crystal & space group & system & experiment & method & remark & result \\
\hline
C2HfSi & No. 156 & - & - & DFT (PBEsol) & - & lowest optical-branch frequency at the BZ center (negative for an imaginary mode) 160.9 cm-1; direction-averaged optical dielectric constant 11.97; polarization-averaged long-wavelength refractive index 3.460 \\
BiSbTe3 & No. 160 & two-dimensional structure, number of layers: 2 & - & HSE06@PBE & - & theoretical band gap 0.69 eV \\
2H-S2Ta & - & - & formation enthalpy -354 kJ/mol, or -1.223 eV/atom (powder, Kubaschewski's thermochemical tables) & WC & doubtful: it includes the strain energy of another functional's geometry & formation energy from the elements -1.12 eV per atom \\
BC2N & No. 25 & neutral carbon vacancy (next to 2 B and 2 C), 32-atom simulation cell & undoped BC2N (phase not stated): band gap 2.1 eV (indirect, high-resolution EELS) & DFT-LDA & - & theoretical largest energy gap near the Fermi level 0.610 eV; theoretical HOMO-LUMO energy gap ΔEHL 0.000 eV \\
(110) zinc-blende CTa surface & - & 5.1 Å thick & CTa (Fm-3m): work function 3.8 eV & DFT (PBEsol) & - & WF 4.09 eV \\
GaAl5N6 & P3m1 & C substituting for N (site 5 of 6), 5.56% C & - & DFT (PBE) & - & a-axis lattice constant 3.150 Å; lattice constant c 15.26 Å; mean distance between the dopant and its 4 nearest neighbours 1.972 Å; volumetric strain based on volume per atom 1.072 % \\
B3InSc9Sn2 & No. 164 & - & - & PW91 & - & density of states N(E) averaged over approximately EF ± 0.4 eV 0.467 states/eV per atom; mixing energy relative to Sc3BIn and Sc3BSn in the Pm-3m structure -5.560 meV per atom \\
AlGaMgO4 & No. 160 & neutral interstitial lithium, 28-atom supercell, referenced to the pure elements & - & SCAN & doubtful: it includes the strain energy of another functional's geometry & energy of formation 1.52 eV \\
AlAsGaInSb2 & No. 6 & - & - & PET-OMat-S+D3(BJ) (machine-learned potential) & - & formation energy from the elements -0.09 eV per atom \\
B2ScTa & No. 31 & - & - & DFT (PBEsol) & - & a-axis lattice constant 3.135 Å; unit-cell edge length b 6.431 Å; lattice constant c 4.704 Å; calculated density 8.668 g/cm3; average nearest-neighbor distance 2.140 Å; shortest interatomic distance d_min 1.854 Å \\
BaTe6Zr & No. 38 & two-dimensional structure, number of layers: 2 & - & vdW-DF-cx & doubtful & density of states N(E) averaged over approximately EF ± 0.2 eV 0.375 states/eV per atom \\
ordered Cd0.75Hg0.25S0.5Se0.5 & No. 8 & - & - & DFT (PBE) & - & lowest optical-branch frequency at the BZ center (negative for an imaginary mode) 25.51 cm-1 \\
AlGaN4ScY & No. 10 & - & - & PET-OMAD-S (machine-learned potential) & - & bulk modulus B0 176 GPa \\
BaFe2Se3 & No. 62 & - & - & DFT (PBEsol) & not the ground state & net magnetization 0.93 μ_B/atom \\
ordered InSe0.5S0.5 & - & neutral sulfur-on-selenium antisite defect in a sheet, 36-atom supercell, referenced to the pure elements & - & DFT (PBEsol) & - & energy of formation -0.14 eV \\
HfZrTi2N4 & Pmm2 & neutral Zr vacancy, 32-atom cell & - & DFT (PBE) & - & density of states N(E) averaged over approximately EF ± 0.4 eV 0.309 states/eV per atom \\
vacancy-ordered double perovskite Cl6PtRb2 & - & - & formation enthalpy -1245.6 kJ/mol, or -1.4344 eV/atom (298 K) & DFT (PBE) & - & formation energy from the elements -1.33 eV per atom \\
TiNb2Al9 & C2/m & - & - & r2SCAN meta-GGA & - & Nb–neighbour distance averaged over the 12 closest atoms 2.821 Å \\
(010) ordered In0.5Sc0.5N surface & No. 8 & 8.9 Å thick & - & rev-vdW-DF2 & - & E_vac − E_CBM 3.50 eV \\
BiS2Sb3Se2Te2 & - & two-dimensional structure & - & HSEsol & - & theoretical band gap 1.33 eV \\
AsIn2Mg & No. 8 & - & - & DFT (PBEsol) & - & calculated density 5.700 g/cm3; average nearest-neighbor distance 2.750 Å; As–neighbour distance averaged over the 7 closest atoms 2.833 Å \\
PdPtSe4 & No. 14 & - & - & DFT (PBEsol) & - & calculated density 8.867 g/cm3; average nearest-neighbor distance 2.536 Å; a-axis lattice constant 6.144 Å; unit-cell edge length b 6.137 Å; lattice constant c 6.134 Å; angle between the a and c axes of the conventional cell 90.59 ° \\
Co & - & (10-10) film, about 11 Å thick & - & LDA (VWN) & - & density of states N(E) averaged over approximately EF ± 0.2 eV 0.961 states/eV per atom; spin polarization near the Fermi level -67.82 %; highest spin magnetic moment among all atomic sites 1.799 Bohr magnetons \\
hcp Hf & P63/mmc & (10-10) surface, 5.5 Å film & - & DFT (PBE) & - & density of states N(E) averaged over approximately EF ± 0.2 eV 1.453 states/eV per atom \\
Al4FeHgS8 & No. 216 & neutral aluminum vacancy, 28-atom supercell, referenced to the pure elements & - & MACE-MPA-0 (machine-learned potential) & - & energy of formation 4.40 eV \\
NiSi & - & thin film exposing the (001) face, thickness of about 14 Å, with substitution of the outermost Ni by Pd & - & DFT (PBEsol) & - & density of states N(E) averaged over approximately EF ± 0.2 eV 0.335 states/eV per atom \\
Al5As3GaP3 & No. 156 & neutral phosphorus-on-gallium antisite defect, 48-atom supercell, referenced to the pure elements & - & PET-MAD-S 1.6 (machine-learned potential) & - & energy of formation 2.54 eV \\
KNbO3 & Pm & - & - & DFT-LDA & - & theoretical largest energy gap near the Fermi level 1.385 eV; theoretical HOMO-LUMO energy gap ΔEHL 1.385 eV \\
AgCuNiSn & No. 216 & - & - & DFT (PBE) & - & volume per atom 15.4 Å3/atom \\
Ni3In2Sb2 & C2/m & (001) surface, 10.3 Å film & - & r2SCAN meta-GGA & doubtful: it includes the strain energy of another functional's geometry & surface formation energy 0.97 J/m^2 \\
ordered W0.5Mo0.5O3 & No. 6 & - & - & rVV10 & - & Hill-averaged shear modulus GH 48.62 GPa; Hill-averaged Young's modulus 116.8 GPa \\
NTi & - & thin film exposing the (110) face, thickness of about 8 Å, with substitution of the outermost Ti by Ta & - & DFT (PBE) & - & average nearest-neighbor distance 2.113 Å; geometric thickness (center to center of the outermost atoms) 6.169 Å; distance from a substituted site to the nearest host atom in the film 2.103 Å \\